Simulation summary

Compound  Symmetry  Case  Functional  Remark  Result  measured
YGe2  P6/mmm, No. 191  -  BLYP  -  V/N 23.3 A^3/atom  -
VSn4S6Se4  P3m1  -  HISS  -  calculated band gap E_g 0.00 eV  -
Zn3N2 (zinc nitride)  R-3c, No. 167  -  PET-OMat-S (machine-learned potential)  without LO-TO splitting  highest-frequency Γ mode without LO–TO splitting 506 cm⁻¹  -
Ta4Sc5S  I4/mmm, No. 139  -  PET-OMat-S (machine-learned potential)  -  formation energy from the elements -0.29 eV atom⁻¹  -
Ni3MnFe  Cmcm, No. 63  -  DFT (r2SCAN)  -  N(E) within ~0.2 eV of E_F 0.495 states/eV per atom; spin polarization near E_F -41.57 %; maximum local spin moment 3.730 μ_B  -
SrPbO3  Pm-3m  -  hybrid DFT (HSE06)  -  incompressibility 134 GPa  -
BaYAs  I4/mmm  -  hybrid DFT (HSE06)  -  N(E) within ~0.2 eV of E_F 0.787 states/eV per atom  -
HgBr2  Cmc21  -  DFT (LDA)  doubtful: it relaxed to a cell whose proportions differ from the given one's by over 8%  calculated band gap E_g 1.44 eV  band gap 3.3 eV
AlAsSSe3  P1, No. 1  +0.8% uniaxial strain along [010]  OFR2  -  strain energy 0.021 meV atom⁻¹; σ (uniaxial, tension positive) 0.118 GPa  -
TaBa3O6  C2/m, No. 12  -  DFT (LDA)  -  formation energy from the elements -3.17 eV atom⁻¹  -
Y3Ni4Ge4  Immm  -  DFT (r2SCAN)  -  lattice parameter a 4.071 Å; lattice constant b 6.685 Å; lattice constant c 13.46 Å; density ρ 7.178 g cm⁻³; avg. NN distance r_NN 2.596 Å  -
RuGdNaH6  F-43m, No. 216  -  DFT-PBEsol  -  V/N 9.5 A^3/atom  -
Al2CuMo  P4/mmm, No. 123  -2.4% biaxial strain in the (100) plane  DFT (r2SCAN)  -  V/N 13.6 A^3/atom  -
MoPb3O6  C2/m, No. 12  -  hybrid DFT (HSE06)  -  lowest photon energy hν with α ≥ 10 μm⁻¹ 3.079 eV; R(589 nm) 21.27 %; refractive index at 589 nm 2.712; extinction coefficient k at 589 nm 0.003; refractive index at 193 nm 1.951; extinction coefficient k at 193 nm 1.367  -
PdAu  Fd-3m  -  vdW-DF-C09  doubtful: the k-mesh, or the interpolation on it, may be too coarse  N(E) within ~0.4 eV of E_F 0.819 states/eV per atom  -
MoIrRu3Ni3  P-4m2  -  DFT (r2SCAN)  -  lowest optical-branch frequency at the BZ center (negative for an imaginary mode) 108.3 cm⁻¹  -
CoCa8  Fm-3m, No. 225  -  DFT (LDA)  doubtful  N(E) within ~0.2 eV of E_F 0.641 states/eV per atom  -
ZnSnPb2S4  Pm, No. 6  -  TASK  -  median of the optical transition energies 5.885 eV  -
Ni8Pt2Pd  C2/m, No. 12  -  DFT (r2SCAN)  -  net spin moment 0.67 μ_B/atom  -
Sc5Ag4In  P4/mmm  +2.25% biaxial strain in the (001) plane, other dimensions held  DFT (r2SCAN)  -  calculated band gap E_g 0.00 eV  -
beta-indium monoselenide  -  +2% uniaxial strain along [0001]  PET-MAD-S 1.6+D3(BJ) (machine-learned potential)  -  V/N 29.9 A^3/atom  -
FeOCl (iron oxychloride)  P2/c, No. 13  -  hybrid DFT (HSE06)  -  net spin moment 0.00 μ_B/atom  -
MgAu3  I4/mmm, No. 139  -  MS1  -  V/N 16.7 A^3/atom  MgAu3 (Cmcm): volume 16.92 Å³/atom (diffraction)
MgLi2SiS4  I-4, No. 82  +2% biaxial strain in the (001) plane  DFT-PBEsol  -  electron effective mass m* 0.50 mₑ  -